With DFT-PBEsol, we obtain for Pt3Ni5 intermetallic (I-4m2, #119) a mean density of states in a window of roughly ±0.2 eV centred on EF of 1.610 states/eV per atom, a spin polarization near the Fermi level of -52.53 %, a Voigt–Reuss–Hill shear modulus of 96.89 GPa, an isotropic Young's modulus in the Voigt–Reuss–Hill (VRH) scheme of 256.2 GPa, an elastic tensor component C11 of 315.7 GPa and an elastic tensor component C12 of 207.8 GPa. Calculations on CeRu2BP (Cmcm, #63) with PBEsol+U+SOC yield a mean density of states in a window of roughly ±0.2 eV centred on EF of 1.116 states/eV per atom. With DFT-r2SCAN, we obtain for the titanium vanadium chromium carbide TiV2CrC4 (R3m, #160) ((0001)-plane biaxial strain: +1.5%, cell clamped out of plane) a mean density of states in a window of roughly ±0.2 eV centred on EF of 0.550 states/eV per atom, a strain energy of 9.373 meV/atom and an average in-plane stress (σxx + σyy)/2 (tensile > 0) of 10.59 GPa. Calculations on Nb4ZnC2As (P-6m2, #187) (+1.5% (0001) biaxial strain) with DFT-r2SCAN yield a mean density of states in a window of roughly ±0.2 eV centred on EF of 0.334 states/eV per atom, a strain energy of 6.410 meV/atom and an average in-plane stress (σxx + σyy)/2 (tensile > 0) of 4.677 GPa. With DFT-PBEsol, we obtain for Ba3Ag3AuIn2 (Cm) (-0.5% biaxial strain in the (100) plane) a mean density of states in a window of roughly ±0.2 eV centred on EF of 0.667 states/eV per atom, a strain energy of 0.350 meV/atom and an average in-plane stress (σxx + σyy)/2 (tensile > 0) of -0.334 GPa. Calculations on the molybdenum gallium carbide Mo2GaC (R3m, #160) with DFT-PBEsol yield a mean density of states in a window of roughly ±0.2 eV centred on EF of 0.523 states/eV per atom and an average band velocity magnitude at EF of 4.599 10⁵ m/s. With HSEsol+SOC, we obtain for CoGe2 (P42/mnm) (+3% biaxial strain in the (001) plane) a mean density of states in a window of roughly ±0.2 eV centred on EF of 0.341 states/eV per atom, a strain energy of 17.44 meV/atom and an average in-plane stress (σxx + σyy)/2 (tensile > 0) of 5.755 GPa. With DFT-HSE06, we obtain for the zirconium tantalum silicide ZrTaSi (P-62m, #189) a mean density of states in a window of roughly ±0.2 eV centred on EF of 0.772 states/eV per atom. Calculations on the tantalum silicide TaSi2 (C2/m, #12) (ε_[001] = -2%, uniaxial) with DFT-r2SCAN yield a mean density of states in a window of roughly ±0.2 eV centred on EF of 0.527 states/eV per atom, a strain energy of 4.896 meV/atom and an applied uniaxial stress (σ > 0 for tension) of -4.795 GPa. With PBEsol+SOC, we obtain for VRhAu intermetallic (I4mm, #107) (lattice fixed to that of NbRhAu) a mean density of states in a window of roughly ±0.2 eV centred on EF of 0.886 states/eV per atom, a maximum spin magnetic moment on a single atom of 0.441 μ_B and a largest orbital moment magnitude on any atom of 0.007 μ_B. Calculations on LaGa2 intermetallic (P6/mmm, #191) (ε_[1-100] = -2%, uniaxial) with HISS yield a mean density of states in a window of roughly ±0.2 eV centred on EF of 0.382 states/eV per atom, an average band velocity magnitude at EF of 6.449 10⁵ m/s, a strain energy of 5.157 meV/atom and an applied uniaxial stress (σ > 0 for tension) of -3.560 GPa. With HISS, we obtain for L10 NiFe a mean density of states in a window of roughly ±0.2 eV centred on EF of 0.434 states/eV per atom, a spin polarization near the Fermi level of -53.41 % and a maximum spin magnetic moment on a single atom of 3.268 μ_B. As measured, NiFe (alloy, Fm-3m) has an ordered moment of 2.6 μB (for Fe, neutron diffuse scattering). Calculations on Ru2IrO6 (P-3m1) (+1.6% biaxial strain in the (0001) plane, other dimensions held) with DFT-PBEsol yield a mean density of states in a window of roughly ±0.2 eV centred on EF of 0.356 states/eV per atom, a strain energy of 9.896 meV/atom and an average in-plane stress (σxx + σyy)/2 (tensile > 0) of 10.35 GPa. Calculations on V5Ta intermetallic (P-62m, #189) with WC yield a mean density of states in a window of roughly ±0.2 eV centred on EF of 1.630 states/eV per atom. With r²SCAN+SOC, we obtain for NbMnPtAl intermetallic (F-43m, #216) a mean density of states in a window of roughly ±0.2 eV centred on EF of 0.976 states/eV per atom, a maximum spin magnetic moment on a single atom of 3.301 μ_B and a largest orbital moment magnitude on any atom of 0.069 μ_B. Calculations on the tungsten germanide WGe2 (P6_222, #180) with SCAN yield a mean density of states in a window of roughly ±0.2 eV centred on EF of 0.175 states/eV per atom. With DFT-HSE06, we obtain for Ti3VMoC5 (Cm) a mean density of states in a window of roughly ±0.2 eV centred on EF of 0.216 states/eV per atom. Calculations on YHfNi2 intermetallic (P4/mmm, #123) with SOGGA yield a mean density of states in a window of roughly ±0.2 eV centred on EF of 0.841 states/eV per atom, an average band velocity magnitude at EF of 3.822 10⁵ m/s, a Voigt–Reuss–Hill shear modulus of 41.32 GPa, an isotropic Young's modulus in the Voigt–Reuss–Hill (VRH) scheme of 111.2 GPa, an elastic tensor component C11 of 180.5 GPa and an elastic tensor component C12 of 88.15 GPa. Calculations on the niobium titanium tantalum carbide Nb2TiTa2C5 (R3m, #160) (under 4 GPa pressure) with DFT-PBEsol yield a mean density of states in a window of roughly ±0.2 eV centred on EF of 0.303 states/eV per atom. With EV93, we obtain for the barium iron oxide BaFe3O4 (Cmmm, #65) a mean density of states in a window of roughly ±0.2 eV centred on EF of 0.384 states/eV per atom, a spin polarization near the Fermi level of -82.53 % and a maximum spin magnetic moment on a single atom of 3.111 μ_B. With vdW-DF3-opt2, we obtain for Pt2In3 intermetallic (P-3m1, #164) (ε_[0001] = -1.5%, uniaxial) a mean density of states in a window of roughly ±0.2 eV centred on EF of 0.261 states/eV per atom. Calculations on permingeatite (Cu3SbSe4) (ε_[001] = +2%, uniaxial) with optB88-vdW yield a mean density of states in a window of roughly ±0.2 eV centred on EF of 0.315 states/eV per atom. Calculations on TiP-type HfAs (+2% (0001) biaxial strain) with mBEEF yield a mean density of states in a window of roughly ±0.2 eV centred on EF of 0.316 states/eV per atom. With TPSS, we obtain for Sc2Au intermetallic (I4/mmm, #139) a mean density of states in a window of roughly ±0.2 eV centred on EF of 1.843 states/eV per atom and an average band velocity magnitude at EF of 2.113 10⁵ m/s.